First-principles data

According to r2SCAN+SOC, α-tungsten carbide (under uniaxial strain of +2.4% in the [1-100] direction) has a volume of 10.6 Å³ per atom. As measured, unstrained WC (P-6m2) has a volume of 10.38 Å³/atom (diffraction). At the DFT-PBEsol level, Sc2Zr3Co2 intermetallic in C2/m (pressure: 3 GPa) shows a volume of 18.3 Å³ per atom. At the PBEsol+D3 level, NaClF in I4/mmm shows a volume of 16.9 Å³ per atom. At the PET-OMAD-S (machine-learned potential) level, vacancy-ordered double perovskite Rb2SeBr6 (pressure: 4 GPa) shows a volume of 27.0 Å³ per atom.